GaY$_{3}$Zn$_{2}$ (P$\bar{3}$m1)
functional: PET-MAD-S 1.6 (machine-learned potential)
volume: 23 A^3/atom

H$_{2}$Ra$_{2}$S (I4/mmm)
functional: PET-MAD-S 1.6 (machine-learned potential)
volume: 25 A^3/atom

AlCoRuZr (Imm2)
functional: r2SCAN+rVV10
volume: 14 A^3/atom

V6CoPd (Pm-3)
functional: MACE-MPA-0 (machine-learned potential)
volume: 13 A^3/atom

Fe$_{2}$Ni$_{2}$Pd (P4/mbm)
functional: MACE-MPA-0 (machine-learned potential)
volume: 13 A^3/atom

As$_{6}$Be$_{4}$NSbSi$_{4}$ (P1)
functional: DFT-HSE06
volume: 18 A^3/atom

AgAl (P4/nmm)
functional: PET-OMAD-S (machine-learned potential)
volume: 16 A^3/atom
experiment: AgAl (R-3m): volume = 17.18 Å³/atom (diffraction)

Sc6CuSe2 (P-62m)
functional: MACE-MPA-0 (machine-learned potential)
volume: 20 A^3/atom